Computed values

## TlAlF4 (space group C2/c)
LDA results
atomic volume: 13 Å3/atom
measured: TlAlF4 (P4/mmm): volume = 14.36 Å³/atom (diffraction)

## CuP2 (space group P21/c)
r²SCAN results
atomic volume: 16 Å3/atom
measured: volume = 16.14 Å³/atom (diffraction)

## B3O4F (space group Pca21)
r²SCAN results
atomic volume: 8 Å3/atom

## BaSrSm2Se4S (space group Cmc21)
GGA-PBE results
atomic volume: 30 Å3/atom

## LuPt2Al (space group P63/mmc)
r²SCAN results
atomic volume: 18 Å3/atom

## CsCuWSe4 (space group P4/n)
r2SCAN+rVV10 results
atomic volume: 29 Å3/atom

## NaBe2N2 (space group I4/mcm)
r²SCAN results
atomic volume: 10 Å3/atom

## EuInBS3 (space group P-6)
r2SCAN+rVV10 results
atomic volume: 24 Å3/atom

## Li5Ni6Cu9 (space group R-3m)
r²SCAN results
atomic volume: 11 Å3/atom

## Ca4Cu3O7 (space group Immm)
GGA-PBE results
atomic volume: 12 Å3/atom

## lanthanum trialuminide (LaAl3) (space group Pm-3m), ISPIN = 1
GGA-PBE results
atomic volume: 22 Å3/atom

## Li2Cu3Al (space group R-3m)
r²SCAN results
atomic volume: 14 Å3/atom

## NbCo2Rh5 (space group P4/mmm)
r²SCAN results
atomic volume: 14 Å3/atom

## CsMn2AsS (space group I4mm)
r²SCAN results
atomic volume: 26 Å3/atom

## Li3Ni2F10 (space group P2)
r2SCAN+U results
atomic volume: 11 Å3/atom

## KCa2InBr6 (space group Amm2)
r2SCAN+rVV10 results
atomic volume: 32 Å3/atom